DFT results

According to hybrid DFT (HSE06), monoclinic GaAl4BN6 (space group Cm) has a calculated direct gap E_g,dir of 5.053 eV. At the r2SCAN+D3(BJ) level, monoclinic HfTeS4 (space group C2/m) shows a unit-cell edge length a of 13.35 Å, a unit-cell parameter b of 3.698 Å, a cell parameter along the c axis of 6.536 Å, a mass density of 5.098 g/cm3, an average nearest-neighbour interatomic distance of 2.570 Å and a mean nearest-neighbour (NN) distance of tellurium for a coordination number of 6 of 2.642 Å. According to DFT-PBEsol, NaLiSrBr4 (space group Cm) has a static relative permittivity of 7.1. At the PET-OMAD-S (machine-learned potential) level, monoclinic NbSi3C3Sn (space group Pm) shows a frequency of the lowest Γ-point optical mode (negative values denote imaginary frequencies) of 131.9 cm^-1. At the rVV10 level, tetragonal NiGe (space group P4/nmm) (-3% isotropic strain within the (110) plane) shows a calculated E_gap of 0.00 eV. At the PET-OMat-S (machine-learned potential) level, trigonal YInN2 (space group P3m1) shows a frequency of the lowest Γ-point optical mode (negative values denote imaginary frequencies) of 101.0 cm^-1. According to DFT-PBEsol, NaAlSiO4 (space group I-4) has a directionally averaged long-wavelength refractive index of 1.554 and an optical birefringence (extraordinary minus ordinary) of 0.010. When NaAlSiO4 (nepheline, P63) is measured, the size of the birefringence is 0.004. When NaAlSiO4 (nephelite, P63) is measured, the refractive index is 1.537 (at 589 nm, single value). At the DFT (LDA) level, cubic MgTi3C (space group Pm-3m) shows a K_0 of 148 GPa. According to DFT (LDA), MgPtPdAl (space group F-43m) has a cell volume per atom of 14.3 A^3/atom. At the DFT-PBEsol level, InAl2P2Sb (space group Cm) shows a frequency of the lowest Γ-point optical mode (negative values denote imaginary frequencies) of 64.43 cm^-1. According to DFT-PBEsol, PbWF6 (space group Fm-3m) (on the lattice of CaWF6) has a calculated E_gap of 0.00 eV. According to DFT-PBEsol, V5Mo (space group Cmmm) (remark: without LO-TO splitting) has an ω_max(Γ) of 292 cm^-1. At the PET-MAD-S 1.6 (machine-learned potential) level, orthorhombic V6MoW3 (space group Amm2) shows a frequency of the lowest Γ-point optical mode (negative values denote imaginary frequencies) of 92.13 cm^-1. At the DFT (r2SCAN) level, Na7LiTe4 (space group P-43m) shows a formation enthalpy of -1.13 eV per atom. According to HISS, tetragonal PtHg2Zn3 (space group P4/mmm) has a DOS within ~0.2 eV of E_F of 0.232 states/eV per atom. According to DFT (LDA), 2H-SiGe has a cell volume per atom of 20.9 A^3/atom. At the rigid-ion Morse (force field) level, SnGeO4 (space group Cmmm) (-1.5% biaxial strain in the (001) plane) shows a strain energy of 7.371 meV atom⁻¹ and a direction-averaged in-plane stress σ_ip (positive for tension) of -7.551 GPa. According to DFT-PBEsol, tetragonal Hf2ZrAl (space group P4/mmm) has an elastic-constant Debye temperature T_D of 313.4 K. At the DFT-PBEsol level, orthorhombic Zr2RuSi2 (space group Immm) (+1% strain along the [001] axis, no transverse cell relaxation) shows a frequency of the lowest Γ-point optical mode (negative values denote imaginary frequencies) of 144.3 cm^-1. According to DFT-PBEsol, SrAuBi (space group I41md) has a DOS within ~0.2 eV of E_F of 0.427 states/eV per atom. At the SG4 level, cubic Zr3Zn (space group Pm-3m) shows a DOS within ~0.2 eV of E_F of 0.906 states/eV per atom, a direction-averaged Drude plasma frequency of 3.741 eV and a directionally averaged resistivity–mean free path product of 14.41 10⁻¹⁶ Ω m². According to MACE-MPA-0 (machine-learned potential), 3R-AgInO2 (+2% strain along the [11-20] axis, no transverse cell relaxation) (remark: without LO-TO splitting) has an ω_max(Γ) of 509 cm^-1. In experiments on unstrained AgInO2 (3-layer polytype, R-3m), the highest zone-centre phonon is 614 cm⁻¹ (powder, Raman). According to PBEsol+SOC, anti-ThCr2Si2-type Er2BiO2 has a magnetic moment per atom of 1.07 μB/atom. At the DFT (r2SCAN) level, rhombohedral MgAgCl3 (space group R-3) (+3% isotropic strain within the (0001) plane) shows a cell volume per atom of 22.8 A^3/atom. According to PET-OMat-S (machine-learned potential), K2LiAlH6 (space group Fm-3m) (at 4.5 GPa) has a cell volume per atom of 10.6 A^3/atom. According to hybrid DFT (HSE06), K2SICl3Br2 (space group Fmm2) has a calculated E_gap of 2.12 eV. According to PET-OMat-S (machine-learned potential), orthorhombic Ni3S (space group Cmcm) (+1.5% isotropic strain within the (001) plane) has a cell volume per atom of 11.9 A^3/atom. At the DFT-PBEsol level, orthorhombic Ga3Al2AsSb4 (space group Imm2) (+1.5% [010] uniaxial strain) shows a calculated E_gap of 0.19 eV. At the hybrid DFT (HSE06) level, rhombohedral Rb4PI (space group R-3m) shows a frequency of the lowest Γ-point optical mode (negative values denote imaginary frequencies) of 33.90 cm^-1. According to hybrid DFT (HSE06), monoclinic Ba2Ca2SiGeTe8 (space group Pm) has an average distance from the Te site to its first coordination shell of 2.529 Å. At the DFT-PBEsol level, trigonal Zr4V2CN5 (space group P3m1) (remark: doubtful) shows a ρ(300 K) of 90.9 μΩ·cm. At the HSE12s level, rhombohedral Mg2HfGeSe6 (space group R3) shows a cell volume per atom of 23.3 A^3/atom.